ordered InTe₀.₅Se₀.₅ [P3m1], 2D sheet, number of layers: 3 | r2SCAN+D3(BJ) (remark: doubtful) | electron affinity (EA) 4.60 eV
ordered Cd₀.₂Hg₀.₈Te (100) surface [I4̄m2], film thickness 9.4 Å | PBE | electron affinity (EA) 4.36 eV
Ge₅SiP₆ [Cm], 2D sheet, number of layers: 2 | PBE+D3 | electron affinity (EA) 4.39 eV
β-YDS (110) surface [C2/m], film thickness 5.4 Å | PBEsol | electron affinity (EA) 2.42 eV
Ta₂O₅ (tantalum(V) oxide) [Cmmm], (010) face, film thickness 6.6 Å | optB88-vdW | electron affinity (EA) 3.96 eV [experiment: Ta2O5 (phase not stated): electron affinity = 3.2 eV]
CSi2 [Imm2], (100) surface, 9.7 Å film | r2SCAN | electron affinity (EA) 4.90 eV
HP3-silicon(IV) sulfide (110) surface, film thickness 17.1 Å | PBE0@PBE | electron affinity (EA) 3.64 eV
TiRuO₄ (110) surface [I4₁md], film thickness 4.6 Å | PBEsol | electron affinity (EA) 6.15 eV
TiVO₄ (010) surface [Cmmm], film thickness 6.6 Å | r2SCAN | electron affinity (EA) 5.36 eV
HfO₂ (hafnium dioxide), (001)-cut slab, ~8 Å thick, outermost Hf replaced by Ge | RPBE | electron affinity (EA) 4.20 eV
ordered InP₀.₄As₀.₂Sb₀.₄ (112̄0) surface [R3m], film thickness 8.7 Å | PBEsol | electron affinity (EA) 3.98 eV
ferruccite (sodium fluoborate) [Cmcm], (001) face, film thickness 3.4 Å | r2SCAN | electron affinity (EA) 1.03 eV
Pt5S2Se8 [C2/m], sheet, 2 layers | PBE+D3(BJ) | electron affinity (EA) 4.60 eV
PbO (lead monoxide), 2D sheet | PBE+D3(BJ) | electron affinity (EA) 2.04 eV
monoclinic InSe [C2/m], sheet, 2 layers | HSE06@PBE | electron affinity (EA) 3.74 eV [experiment: InSe (layered, R3m): electron affinity = 4.45 eV (few layers)]
Ga4TeSe3 [Cm], sheet, 1 layer | LDA (remark: doubtful) | electron affinity (EA) 4.32 eV
CdSe, (10-10) film, about 15 Å thick, with Te for the outermost Se | PBE0@PBE | electron affinity (EA) 3.95 eV
VCoSi, (110)-cut slab, with a thickness of about 12 Å, orientation given in the ordered crystal's own axes | r2SCAN | electron affinity (EA) 4.41 eV
CaZn2Sb2 [P-3m1], (10-11) surface, 3.5 Å film | PBE | electron affinity (EA) 3.58 eV
ordered Sn₀.₅Si₀.₅O₂ (110) surface [C222₁], film thickness 10.2 Å | r2SCAN+D3(BJ) | electron affinity (EA) 5.76 eV
Ga2AlP2Sb [I-4m2], (100) surface, 4.1 Å film | PBE | electron affinity (EA) 3.77 eV
ordered RbCl₀.₅I₀.₅ (110) surface [P4/mmm], film thickness 5.8 Å | r2SCAN | electron affinity (EA) 1.13 eV
InGaS3 [R32], (10-10) surface, 5.5 Å film | vdW-DF-cx | electron affinity (EA) 4.30 eV
MgSn₃O₄ [Amm2], 2D sheet, number of layers: 2 | LAK (remark: doubtful) | electron affinity (EA) 3.46 eV